ZnBi (Pbca) was studied in PET-OMat-S (machine-learned potential), where its formation energy per atom equals 0.13 eV/atom.

Experimentally, BaSrTi2O6 (alloy, Pm-3m) has a band gap of 3.46 eV (film, optical absorption edge). Ta substituting for Ti in BaSrTi2O6 (Amm2) (1 in 6) was studied in GGA-PBEsol, where its theoretical widest band gap in the vicinity of the Fermi level equals 1.994 eV and its theoretical energy of the lowest unoccupied state relative to the highest occupied state equals 0.000 eV.

Cr substituting for Mo (next to 6 Se) in MoSeTe (P-6m2) (1 in 8) was studied in rev-vdW-DF2 (remark: doubtful), where its cell parameter a equals 3.408 Å, its lattice constant c equals 13.50 Å, its mean dopant-site bond length (CN = 6) equals 2.491 Å and its atomic volume change ΔΩ/Ω_0 equals -0.802 %.

Within PBE0@PBE, ZrGeSi4N8 (Pm) is found to have a theoretical band gap of 4.71 eV.

Within LDA, an isolated sheet of HfGe3Se6S2 is found to have a vacuum work function of 6.10 eV.

Within BLYP, a (10-10) slab of wurtzite CuCl (9.9 Å thick layer) is found to have an E_vac − E_CBM of 4.00 eV.

A V_Se[0] center (next to 3 Bi and 3 Sb) in a sheet of BiSbSe3 (35 atoms per supercell) was studied in PBE0@PBE (remark: doubtful), where its E_vac − E_CBM equals 4.25 eV.

A (11-20) slab of Ti2CN (R-3m, no. 166) (7.5 Å thick layer) was studied in LDA, where its vacuum work function equals 3.73 eV.

A (11-20) slab of Fe2SeTe (P-6m2, no. 187) (4.0 Å thick layer) was studied in GGA-PBE, where its average DOS within approximately ±0.2 eV of the Fermi level equals 1.627 states/eV per atom, its spin polarisation in the vicinity of the Fermi level equals -10.02 % and its largest local magnetic moment (spin contribution) equals 2.780 μB.

A (010) slab of Li4AlTaO6 (Amm2, no. 38) (10.3 Å thick layer) was studied in LDA, where its E_vac − E_CBM equals 2.31 eV.

SnSi2S3O3 (P1, no. 1) was studied in MACE-MPA-0 (machine-learned potential), where its bulk elastic modulus equals 33 GPa.

Within PBE+D3(BJ), an isolated sheet of GeSSe (P3m1, no. 156) (number of layers: 1) is found to have a cleaving energy of 0.36 J/m2.

Within GGA-PBEsol, a (11-20) slab of CdZnS2 (P3m1, no. 156) (3.9 Å thick layer) is found to have an ionization potential (IP) of 6.25 eV.

Within LDA, a neutral Ge-on-Si antisite (site 3 of 3) in GeSi3C3Sn (P3m1) (32-atom cell) is found to have an average DOS within approximately ±0.4 eV of the Fermi level of 0.131 states/eV per atom.

Within r²SCAN+D4, a F_i[0] center in CaF2 (Fm-3m, no. 225) (24 atoms per supercell) is found to have a total spin magnetic moment of the cell of 1 μB and a largest local magnetic moment (spin contribution) of 0.439 μB.

Within PBE+rVV10L, a (001) slab of rock-salt TlBr (Fm-3m, no. 225) (16.9 Å thick layer) (remark: doubtful: it includes the strain energy of another functional's geometry) is found to have a surface formation energy of 0.15 J/m2.